Simulation summary

Within PBE, CoIr5Mg2B2 [P4/mbm] is found to have a volume of 13 Å^3/atom.
NaAu [Fd-3m] was studied in PBE, where its volume equals 21 Å^3/atom.
GaIn2P3 [P3m1] (uniaxial [0001] strain of -0.75%) was studied in GFN1-xTB (tight binding), where its volume equals 25 Å^3/atom.
Within PET-MAD-S 1.6+D3(BJ) (machine-learned potential), aluminum thiophosphate [P-42c] (+3% (001) biaxial strain) is found to have a volume of 25 Å^3/atom. In the lab, unstrained AlPS4 (P222) shows a volume of 23.99 Å³/atom (diffraction).
Within PET-OMat-S (machine-learned potential), tellurium-I (remark: doubtful: it relaxed to a cell whose proportions differ from the given one's by over 8%) is found to have a volume of 35 Å^3/atom. Experiment gives it a volume of 34.00 Å³/atom (diffraction).
cubic double perovskite BiBa2SbO6 (uniaxial [111] strain of +1%) was studied in SevenNet-0 (machine-learned potential), where its volume equals 16 Å^3/atom. Experimentally, unstrained BiBa2SbO6 (Fm-3m) has a volume of 15.79 Å³/atom (diffraction).
Within SevenNet-0 (machine-learned potential), GaInO3 [Cm] (uniaxial [010] strain of -1%) is found to have a volume of 13 Å^3/atom. When unstrained GaInO3 (P63/mmc) is measured, the volume is 11.42 Å³/atom (diffraction).
Nb2Zr2HfN5 [I4mm] (at 10 GPa) was studied in MS2, where its volume equals 11 Å^3/atom.
Within GFN1-xTB (tight binding), GeSi5 [Imm2] (at 2 GPa) is found to have a volume of 22 Å^3/atom.
lutetium trifluoride [P-3m1] was studied in RPBE, where its volume equals 15 Å^3/atom.
In2GaAlSe6 [P-6m2] (at 0.5 GPa) was studied in PET-MAD-S 1.6+D3(BJ) (machine-learned potential), where its volume equals 24 Å^3/atom.
Within PET-OMAD-S (machine-learned potential), Cd4Sb2Se [P-6m2] is found to have a volume of 33 Å^3/atom.
Within PBEsol, ZrSi3O8 [Fmm2] is found to have a volume of 21 Å^3/atom.
Within LDA, Sn4C9Si3 [P3m1] is found to have a volume of 12 Å^3/atom.
Within PBE, LaPd2 [P6/mmm] (+2% biaxial strain in the (0001) plane) is found to have a volume of 23 Å^3/atom.
Within LAK, KNbO3 [Pm-3m] (-1% biaxial strain in the (001) plane) is found to have a volume of 13 Å^3/atom. Measurements on unstrained KNbO3 (P4mm) find a volume of 12.98 Å³/atom (diffraction).
Within PBEsol, Al3InN4 [P3m1] (at 10 GPa) is found to have a volume of 11 Å^3/atom.
Ta2S5 [C2/m] (at 0.5 GPa) was studied in PET-OMAD-S (machine-learned potential) (remark: doubtful: it relaxed to a cell whose proportions differ from the given one's by over 8%), where its volume equals 24 Å^3/atom.
Within PBE, AgNi3Nb2 [R-3m] is found to have a volume of 14 Å^3/atom.
VTiTaHfSi8 [Cm] was studied in MACE-MPA-0 (machine-learned potential), where its volume equals 15 Å^3/atom.
SnSi2O6 [C2] was studied in rigid-ion Morse (force field), where its volume equals 15 Å^3/atom.
Within revPBE, PbAg2Si [P63/mmc] is found to have a volume of 24 Å^3/atom.
Zr2SrBaO6 [Amm2] was studied in rigid-ion Morse (force field) (remark: doubtful), where its volume equals 15 Å^3/atom.
ZrHf4C4O [R3m] (uniaxial [1-100] strain of +0.8%) was studied in MACE-MPA-0 (machine-learned potential), where its volume equals 13 Å^3/atom.
Nb4MoC2N3 [R-3m] (at 5 GPa) was studied in vdW-DF-cx, where its volume equals 11 Å^3/atom.
anti-NiAs-type niobium mononitride (initial space group P63/mmc) was studied in AM05, where its volume equals 11 Å^3/atom. As measured, it has a volume of 10.55 Å³/atom (diffraction).
Nb4CaSrSn2O12 [I4/mmm] was studied in LDA, where its volume equals 13 Å^3/atom.
tungstic oxide [P-421m] was studied in PBE, where its volume equals 14 Å^3/atom. Measurements on WO3 (P21/c) find a volume of 13.22 Å³/atom (diffraction).
Sn2Li7 [Cmmm] was studied in PBEsol, where its volume equals 17 Å^3/atom. When it is measured, the volume is 17.84 Å³/atom (diffraction).
hieratite (potassium silicofluoride) was studied in PET-OMat-S (machine-learned potential), where its volume equals 16 Å^3/atom. Measurements on it find a volume of 14.99 Å³/atom (diffraction).
Within PET-MAD-S 1.6+D3(BJ) (machine-learned potential), WMo3S8 [Pmm2] (+1.5% biaxial strain in the (010) plane) is found to have a volume of 18 Å^3/atom.
Within SevenNet-0 (machine-learned potential), Sc2AlN3 [P-3m1] is found to have a volume of 10 Å^3/atom.